r2SCAN meta-GGA predicts that Nb3B2 [P4/mbm, no. 127] has an a-axis length of 6.206 Å and a lattice constant c of 3.294 Å. In experiments on Nb3B2 (P4/mbm), a = 6.185, c = 3.281 Å (U3Si2 type).
r2SCAN meta-GGA gives HMnOCl [Cmc21] an a-axis length of 3.491 Å, a b-axis length of 6.033 Å and a lattice constant c of 10.29 Å.
DFT (PBEsol) gives CoNiCuSi [F-43m, no. 216] an a-axis length of 5.526 Å.
r2SCAN meta-GGA predicts that Zn_{Al} in La2FeAlO6 [C2/m, no. 12] (1 out of 4) (remark: not the ground state) has an a-axis length of 9.513 Å, a b-axis length of 5.454 Å, a lattice constant c of 5.517 Å, a mean dopant–neighbour distance over the 6 closest atoms of 2.029 Å and a change in cell volume per atom of 0.884 %.
r2SCAN meta-GGA predicts that Hf substituting for Ti in Ti2AlC MAX phase [P63/mmc] (1 in 16) has an a-axis length of 3.069 Å, a lattice constant c of 13.76 Å, a mean dopant–neighbour distance over the 3 closest atoms of 2.203 Å and a change in cell volume per atom of 1.303 %.
r2SCAN meta-GGA gives Ge_{Ga} in ordered In0.6Ga0.4Sb [Cm, no. 8] (1 out of 6) an a-axis length of 7.808 Å, a b-axis length of 22.64 Å, a lattice constant c of 4.549 Å, a mean dopant–neighbour distance over the 4 closest atoms of 2.731 Å and a change in cell volume per atom of 1.031 %.
r2SCAN meta-GGA gives CoPtNi2Si5 [P3m1] an a-axis length of 3.732 Å and a lattice constant c of 9.921 Å.
r2SCAN meta-GGA gives VN (vanadium nitride) [I41md, no. 109] an a-axis length of 2.672 Å, a lattice constant c of 9.496 Å, a theoretical density of 6.362 g/cm^3, a mean NN distance of 2.045 Å and a minimum nearest-neighbour distance of 2.045 Å. In experiments on VN (cubic, Fm-3m), the density is 6.11 g/cm³.
r2SCAN meta-GGA predicts that Sn_{In} in ordered In0.25Ga0.5Al0.25As [Amm2, no. 38] (1 out of 8) has an a-axis length of 4.090 Å, a b-axis length of 8.194 Å, a lattice constant c of 11.60 Å, a mean dopant–neighbour distance over the 4 closest atoms of 2.608 Å and a change in cell volume per atom of 0.564 %.
r2SCAN meta-GGA predicts that W_{In} in A15 Nb3In (1 out of 8) has an a-axis length of 5.294 Å, a mean dopant–neighbour distance over the 12 closest atoms of 2.904 Å and a change in cell volume per atom of -0.695 %.
r2SCAN+D3(BJ) gives Sb2S3 (antimony trisulfide) [P-1, no. 2] an a-axis length of 6.218 Å, a b-axis length of 8.821 Å, a lattice constant c of 10.72 Å, a theoretical density of 3.995 g/cm^3, a mean NN distance of 2.451 Å and a mean interlayer d-spacing of 5.149 Å. In experiments on Sb2S3 (Pnma), the density is 4.6 g/cm³ (293 K).
r2SCAN meta-GGA predicts that LaNiCuAl2 [P4/nmm] has an a-axis length of 4.273 Å, a lattice constant c of 9.960 Å, a theoretical density of 5.755 g/cm^3, a mean NN distance of 2.623 Å and a minimum nearest-neighbour distance of 2.444 Å.
r2SCAN meta-GGA predicts that Zr5Sb3As [P63/mcm, no. 193] has an a-axis length of 8.639 Å and a lattice constant c of 5.936 Å.
r2SCAN meta-GGA predicts that chalcopyrite copper aluminum disulfide [I-42d, no. 122] has an a-axis length of 5.293 Å and a lattice constant c of 10.46 Å. Experiment gives it a = 5.323 Å.
HSE06 hybrid DFT gives Y_{Bi} (site 1 of 2) in rhombohedral barium bismuthate (1 out of 6) an a-axis length of 6.137 Å, a lattice constant c of 14.89 Å, a mean dopant–neighbour distance over the 6 closest atoms of 2.244 Å and a change in cell volume per atom of -1.482 %.
DFT (PBEsol) predicts that a 2D form of ordered Sb2S0.5Te2.5 has an a-axis length of 4.176 Å, a b-axis length of 7.223 Å and a z_max − z_min of the atomic positions of 7.450 Å.